Simulation summary

Compound	Space group	Case	Theory	Computed smallest direct gap [eV]	observed
Ge2N2O	Cmc2_1	under +2.25% shear between [100] and [010]	DD-r²SCANH	5.596	-
hexagonal BN	-	-	rev-vdW-DF2	3.517	BN (hexagonal (layered), P63/mmc): smallest direct gap 6.42 eV (film, 300 K, photocurrent excitation spectroscopy)